DFT results

Within DFT-r2SCAN, Sm3AuO6 in P-1 is found to have an average volume per atom of 14 Å³ per atom. Experimentally, it has a volume of 14.46 Å³/atom (diffraction).
Within DFT-r2SCAN, alpha-BaZn2As2 is found to have a highest principal lattice thermal conductivity (LTC) at room temperature from an r2SCAN phonon BTE calculation of 2.95 W m-1 K-1 and a lattice thermal conductivity enhancement on isotopic purification at room temperature (r2SCAN) of 0.8 %.
Within HSE06+D3, As2OS2 in P4/nmm is found to have a formation enthalpy of -0.3 eV atom⁻¹.
Within DFT-r2SCAN, the (210) surface of In11Se16 in P-4m2 (remark: perhaps lowered by a distortion) is found to have a γ_surf of 0.3 J m-2.
Within r2SCAN+U+rVV10, delafossite silver ferrite in R-3m is found to have a crystal density of 6.59 g/cm^3 and an energy relative to competing phases of -25 meV per atom. In experiments on it, the density is 6.39 g/cm³ (delafossite, single crystal, Berman balance in toluene).
Within Meep, on r2SCAN+D4, Sb4Se2S in R-3m is found to have a wire-grid PER at 193 nm of 8.2 dB and a WGP transmission T (λ = 193 nm) of 23 %.
Within r2SCAN, for the best-conducting or the mean polarisation, U2Co3Ge in P6_3/mmc (remark: above a zero of ε1 at 0.70 eV that is too damped to count) is found to have an Epl of the lowest plasmon mode (best-conducting or average polarization) of 17.31 eV.
Within DFT-r2SCAN, the (21-30) surface of Ti5BSb3 in P63/mcm is found to have a γ_surf of 1.2 J m-2.
Within r2SCAN, for the best-conducting or the mean polarisation, Cu5Sn2Te7 in C2 (remark: above a zero of ε1 at 0.74 eV that is too damped to count) is found to have an Epl of the lowest plasmon mode (best-conducting or average polarization) of 15.51 eV.
Within DFT-r2SCAN, LiCd3 in P6_3/mmc is found to have a net magnetic moment μ of 0.0 μB/atom.
The (321) surface of PaSc3Os4 in Im-3m was studied in DFT-r2SCAN, where its γ_surf equals 2.3 J m-2.
Within anisotropic Eliashberg theory in r2SCAN, Sc8Ni2Rh in C2/m is found to have a Tc within anisotropic Migdal-Eliashberg theory at the r2SCAN level of 0.3 K.